Calculated properties

crystal & space group & case & experiment & method & remark & result \\
\hline
STi & P6$_{3}$/mmc & - & volume = 15.18 Å³/atom (diffraction) & PBEsol & - & volume 14.3 Å^3/atom \\
ordered Sn$_{0.2}$Si$_{0.3}$Ge$_{0.5}$ & Cm & v$_{\mathrm{Sn}}^{×}$ center (site 1 of 2), 30-atom simulation cell, with respect to the elemental phases & - & r2SCAN & doubtful: it includes the strain energy of another functional's geometry & formation energy 1.35 eV \\
GeSi2 & P3m1 & (11-20) surface, 7.8 Å film, hydrogen-capped & - & PBEsol & - & valence band maximum below the vacuum level 4.61 eV \\
Cd3Mg3S4Se2 & P3m1 & - & - & PBE & - & formation enthalpy -0.99 eV/atom \\
2H-Se$_{2}$W & P6$_{3}$/mmc & Sb$_{\mathrm{W}}$ center, substitution level 1/8 & - & LDA & doubtful & total spin magnetic moment of the cell 0.007 μ_B; largest single-site spin moment (m$_{max}$) 0.000 μ_B \\
(0001) α-quartz GeO$_{2}$ surface & - & t$_{film}$ = 9.5 Å & - & PBEsol & - & mean NN distance 1.743 Å; vertical distance between the film's topmost and bottommost nuclei 7.102 Å; smallest interatomic separation 1.735 Å \\
O$_{2}$Ti(B) & - & - & TiO2 (phase not stated): formation enthalpy = -944.7 kJ/mol (298 K) & LDA & - & formation enthalpy -3.43 eV/atom \\
ordered W$_{0.5}$Mo$_{0.5}$Si & P$\bar{6}$m2 & - & - & PBE & - & a 3.137 Å; unit-cell parameter c 7.034 Å \\
FeGa$_{2}$Se$_{4}$ & P$\bar{4}$2m & - & - & PBE & - & average DOS within approximately ±0.4 eV of the Fermi level 0.303 states/eV per atom; largest single-site spin moment (m$_{max}$) 3.076 μ_B \\
(11$\bar{2}$0) Al$_{2}$NP surface & P3m1 & t$_{film}$ = 3.5 Å & - & HSEsol & - & valence band maximum below the vacuum level 6.42 eV \\
Ta2NbSi6 & C222 & (001) surface, 13.1 Å film & - & PBEsol & - & average DOS within approximately ±0.2 eV of the Fermi level 0.653 states/eV per atom \\
ordered Cd$_{0.5}$Zn$_{0.5}$Te & Pmn2$_{1}$ & - & - & RPBE & doubtful: it includes the strain energy of another functional's geometry & formation enthalpy -0.47 eV/atom \\
(11$\bar{2}$0) ordered Ga$_{0.8}$Al$_{0.2}$Sb surface & R3m & t$_{film}$ = 8.7 Å & - & PW91 & - & E$_{vac}$ − E$_{CBM}$ 4.03 eV \\
(010) Ag$_{2}$Al$_{2}$Cu surface & Immm & t$_{film}$ = 3.9 Å & - & LDA & - & average DOS within approximately ±0.2 eV of the Fermi level 0.535 states/eV per atom \\
Ga2InN3 & P3m1 & neutral N interstitial, 24-atom cell, from the pure elements & - & PBEsol & - & formation energy 3.84 eV \\
ordered GaTe$_{0.25}$Se$_{0.5}$S$_{0.25}$ & P3m1 & Pb$_{\mathrm{Ga}}$ center (site 2 of 4), substitution level 1/16 & - & PBE+D3 & doubtful: the moment doesn't fit the electron count, so bands are partly filled on this k-mesh & total spin magnetic moment of the cell 0.580 μ_B; largest single-site spin moment (m$_{max}$) 0.093 μ_B \\